Computed values

BEEF-vdW predicts that InMg2N [R-3m] has a V/N of 18 A^3/atom. DFT (LDA) predicts that Cu2Y2S [P-6m2] (remark: doubtful: it includes the strain energy of another functional's geometry) has an E_form of -0.9 eV atom⁻¹. DFT (LDA) gives Ta2MnSe4 [C2/m] (spins parallel) a max. atomic spin moment ms of 3.824 Bohr magnetons. DFT (r2SCAN) gives Ga3In2As5 [Cm] a V/N of 25 A^3/atom. WC gives In2Cu3Sb [P4/mmm] a DOS near EF (about ±0.2 eV) of 0.361 states/eV per atom. WC predicts that Sc3GaN3As [P3m1] has a V/N of 16 A^3/atom. PET-OMat-S (machine-learned potential) predicts that FePd4Ni4 [I4/mmm] has a V/N of 13 A^3/atom. PBEsol+DMFT gives PbCa2CuSi2O8 [P-3m1] (on the lattice of BaCa2CuSi2O8) a theoretical bandgap energy of 4.9 eV. PET-OMat-S (machine-learned potential) predicts that Pt3Ta [Pm-3m] has a Voigt–Reuss–Hill shear modulus of 60.45 GPa, a Young's modulus E in the Hill approximation of 169.2 GPa, a C11 of 342.0 GPa, a C12 of 251.4 GPa, a C44 of 73.33 GPa and a polycrystalline Poisson's ratio ν (Hill average) of 0.400. r²SCAN+rVV10 predicts that copper germanide [P6_3/mmc] has a DOS near EF (about ±0.2 eV) of 0.251 states/eV per atom. mTASK gives Pb5STe4 [R-3m] a threshold energy for strong absorption (10 per micrometer) of 2.147 eV, a reflectance R at λ = 589 nm of 47.28 %, an index of refraction at 589 nm of 5.376, a k at 589 nm of 0.367, an index of refraction at 193 nm of 0.630 and a k at 193 nm of 1.416. optB88-vdW predicts that BiYNa2O4 [P2/m] has a theoretical bandgap energy of 2.3 eV. HSE06+D3 predicts that alpha-krypton difluoride [I4/mmm] (at 1.5 GPa) has a volume change of -11.00 %. DFT (PBEsol) gives Ni5PtSi6 [Pmm2] (remark: without LO-TO splitting) a top zone-centre optical mode of 423 1/cm. DFT (PBEsol) predicts that CoMn3Y2Si4 [P-4m2] has a DOS near EF (about ±0.2 eV) of 0.692 states/eV per atom, a DOS spin polarization near EF of -41.44 % and a max. atomic spin moment ms of 2.035 Bohr magnetons. DFT (LDA) gives Co2Ru3 [I4/mmm] (-2.4% uniaxial strain along [001]) (remark: doubtful) a total magnetic moment per atom of 0.4 μB/atom. HSEsol gives Sn2Mo [Fddd] a DOS near EF (about ±0.4 eV) of 0.345 states/eV per atom. hybrid DFT (HSE06) predicts that RhC6N6H3 [P-31m] has a lattice parameter a of 6.714 Å, a c-axis lattice parameter of 5.661 Å, a volumetric mass density of 1.969 g/cm³, an average nearest-neighbor distance of 1.223 Å, a minimum distance from C to its nearest neighbors of 1.149 Å and a longest C–X distance (X = first-shell neighbor) of 1.149 Å. As measured, RhC6N6H3 (P-31m) has a = 6.56, c = 5.89 Å (trigonal). DD-r²SCANH predicts that C6H6N2O2Te [P-1] (-1% biaxial strain in the (001) plane) has a theoretical bandgap energy of 4.1 eV. MACE-MPA-0 (machine-learned potential) predicts that AlMo3Nb3Hf [R3] has an E_form of -0.1 eV atom⁻¹. M05-2X gives Al2Se5 [C2/m] (at 1.5 GPa) a theoretical minimum vertical band gap of 4.418 eV. DFT (PBEsol) predicts that Sr2CuGaO3S [P4/nmm] (+1.8% shear strain between [001] and [110]) has a theoretical bandgap energy of 0.8 eV. Measurements on unstrained Sr2CuGaO3S (P4/nmm) find a band gap of 2.43 eV (powder, diffuse reflectance). DFT (PBEsol) gives BiCoTi3 [P2_1/m] a DOS near EF (about ±0.2 eV) of 1.165 states/eV per atom. SevenNet-0+D3(BJ) (machine-learned potential) predicts that InCd2SbO6 [R3] (on the lattice of Mg2InSbO6) has a bulk elastic modulus of 248 GPa.